Computed values

compound & space group & case & functional & remark & result & expt. \\
\hline
GaCdPS & R3m & - & HSE & - & net moment 0.00 μB/atom & - \\
La₂O₂Se & P-3m1 & - & r2SCAN+D4 & - & bulk modulus 100 GPa & - \\
K2Cd(SeO4)2·2H2O & P-1 & - & r²SCAN & - & volume 13.1 Å³/atom & volume 13.14 Å³/atom (diffraction) \\
Cr₄InSe₈ & F-43m & - & r²SCAN & - & net moment 0.85 μB/atom & - \\
CsLuZnSe3 & Cmcm & - & HSE & - & theoretical least direct gap 3.17 eV; theoretical band gap with spin-orbit coupling 2.96 eV & - \\
SrMg5Ge2 & Immm & - & r²SCAN & - & volume 23.4 Å³/atom & - \\
TaZrHf₁₄O₃₂ & P1 & - & r²SCAN & - & volume 11.5 Å³/atom & - \\
BiYCaSe₄ & P2/m & - & HSE & - & net moment 0.00 μB/atom & - \\
PbCN₂ & Pnma & - & r2SCAN+rVV10 & - & net moment 0.00 μB/atom & - \\
TiSr₃O₅ & I4/mcm & (101)-oriented surface & r2SCAN+rVV10 & about 2.7 eV less on a face of like energy; the crystal distorts in a learned potential & semilocal electron affinity 1.36 eV; semilocal ionisation energy 4.77 eV & - \\
AgNi₆Y₁₂ & Im-3 & - & r²SCAN & - & volume 24.0 Å³/atom & - \\
Tl2Hf5N3 & R-3m & - & r²SCAN & - & density 14.09 g/cm³; energy above competing phases 50 meV/atom; cohesive energy 6.20 eV/atom; states at Fermi level 0.32 per eV per atom & - \\